Simulation summary

Compound	Space group	Method	Remark	Atomic volume [Å^3/atom]	experiment
Pt-Au-Zn compound Pt₃AuZn₂	P4/mmm	PET-MAD-S 1.6 (machine-learned potential)	-	15.0	-
Al₂S₂Te	C2/m	rev-vdW-DF2	-	23.4	-
Na₃GaH₆ (sodium gallium hydride)	Fm3̄m	r2SCAN+D3(BJ)	-	11.3	-
AlGaCu₂Co₂Ti₂	P4̄m2	DFT (PBEsol)	-	12.6	-
CdZn3S4	R3m	r2SCAN+D3(BJ)	-	20.6	-
Hf₂ZrTiN₂ (hafnium zirconium titanium nitride)	Amm2	r2SCAN meta-GGA	-	14.8	-
Pd-Au-Zn compound Pd₅Au₂Zn₂	C2/m	MACE-MPA-0 (machine-learned potential)	-	15.7	-
YGa3Al2	P-3m1	MACE-MPA-0 (machine-learned potential)	-	19.1	-
La₄PTe₃	C2/m	DFT (PBEsol)	-	31.0	-
okayamalite (Ca₂B₂SiO₇)	-	HSE06 hybrid DFT	-	10.1	volume 10.19 Å³/atom (diffraction)
GdDyV2O8	I-4m2	SevenNet-l3i5 (machine-learned potential)	-	14.0	-
Sr-Rh-Zn compound SrRh₃Zn₂	P6/mmm	r2SCAN meta-GGA	-	17.4	-
TaNbMnB₄ (tantalum niobium manganese boride)	Imm2	r2SCAN meta-GGA	-	9.7	-
Mg-Y-Co-Cu compound MgYCo₃Cu	R3m	DFT (PBEsol)	-	14.0	-
Cs₄KNaAs₂ (cesium potassium sodium arsenide)	P6̄m2	DFT (PBEsol)	-	40.5	-
Ca-Ni-Sn compound CaNi₄Sn₆	I4̄2m	DFT (PBEsol)	-	19.1	-
PdAgSb₄ (palladium silver antimonide)	P4/mmm	SevenNet-l3i5 (machine-learned potential)	-	25.6	-
Cd4ZnSeTe4	R3m	DFT (PBEsol)	-	31.7	-
PtV₂S₆ (platinum vanadium sulfide)	C2/m	rVV10	-	18.2	-
SnGa₄Sb₂S	Fmm2	MACE-MPA-0+D3(BJ) (machine-learned potential)	-	26.7	-
SrCaPd₂P₂ (strontium calcium palladium phosphide)	Pmm2	vdW-DF2	-	22.8	-
Mg-Cu compound MgCu₅	R32	MACE-MPA-0 (machine-learned potential)	-	12.9	-
Ba-Zn-Al compound Ba₄Zn₃Al	Pmm2	DFT (PBEsol)	-	33.4	-
Zn2Hg2SSe3	Cm	MACE-MPA-0 (machine-learned potential)	-	26.2	-
Hf₄Ni₄Bi₃Sb (hafnium nickel bismuth antimonide)	Fmm2	rVV10	-	22.4	-
Sc-Fe-Co-Ag compound Sc₆FeCoAg₄	Amm2	DFT (PBEsol)	-	17.7	-
V-Mn-Al compound VMn₂Al₅	I4/mmm	SevenNet-0 (machine-learned potential)	doubtful: it relaxed to a cell whose proportions differ from the given one's by over 8%	13.9	-
BaSb₂P	C2/m	HSE06 hybrid DFT	-	32.2	-
GaCa₂GeAs	P2₁/m	r2SCAN meta-GGA	-	26.0	-
ordered Al₀.₅Ga₁.₅Se₃	Cm	r2SCAN meta-GGA	-	28.0	-
Ti-V-Cu compound Ti₂V₂Cu	Fmmm	MACE-MPA-0 (machine-learned potential)	-	14.5	-
NbTeSe	Cm	DFT-LDA	-	23.0	-